ZrGeSi₄N₈ [Pm] (-3.6% biaxial strain in the (001) plane, other dimensions held) was studied in PBE0@PBE, where its calculated VBM–CBM gap equals 4.55 eV.

Au2Cu [P-3m1] (+0.75% biaxial strain in the (0001) plane) was studied in EAM (force field), where its E(ε) − E(0) equals 1.238 meV atom⁻¹ and its average in-plane stress (σ_xx + σ_yy)/2 (tensile > 0) equals 1.732 GPa.

PbMgSe₂ [P3m1] (on the lattice of PbCdSe2) was studied in TASK, where its hole effective mass (harmonic mean over directions) equals 1.052 mₑ.

Pb₂HfZrO₆ [Fm-3m] was studied in GGA-PBE, where its calculated VBM–CBM gap equals 2.42 eV.

Y₂ScInN₄ [I-4m2] (+1.5% biaxial strain in the (001) plane) was studied in GGA-PBE (remark: without LO-TO splitting), where its highest phonon wavenumber at q = 0 (without LO–TO splitting) equals 485 cm-1.

Within GGA-PBEsol, Sr₂Y₂CP₂ [P-6m2] is found to have an elastic stiffness c33 of 98.86 GPa and an elastic stiffness c44 of 20.94 GPa.

Measurements on ZnTe (F-43m) find a volume of 28.22 Å³/atom (diffraction). Within GGA-PBEsol, zinc telluride [P6₃mc] is found to have a cell volume per atom of 27.7 Å³/atom.

In the lab, NiCu2Zn (P4/mmm) shows a = 3.635, c = 3.635 Å (diffraction). NiCu₂Zn [P4/mmm] was studied in GGA-PBE, where its a-axis lattice constant equals 3.607 angstrom, its unit-cell parameter c equals 3.706 angstrom, its density ρ equals 8.650 g cm⁻³, its average nearest-neighbor distance equals 2.551 angstrom, its smallest first-neighbour distance of nickel equals 2.551 angstrom and its largest Ni–ligand distance in the first coordination shell equals 2.586 angstrom.

In the lab, BiTeI (P3m1) shows an optical gap of 0.45 eV (295 K, indirect edge, includes energy of participating phonon, absorption edge). Within PBE+D4, BiTeI [P21/c] is found to have a calculated VBM–CBM gap of 1.09 eV.

Within AM05, SnGeSi₆ [R3m] (+3.6% biaxial strain in the (0001) plane) is found to have a cell volume per atom of 23.5 Å³/atom.

When SiC (P3m1) is measured, the volume is 10.33 Å³/atom (diffraction). Within revTPSS, 15R-SiC [R3m] is found to have a cell volume per atom of 10.3 Å³/atom.

GeRuSi [F-43m] was studied in GGA-PBEsol, where its cell volume per atom equals 15.9 Å³/atom.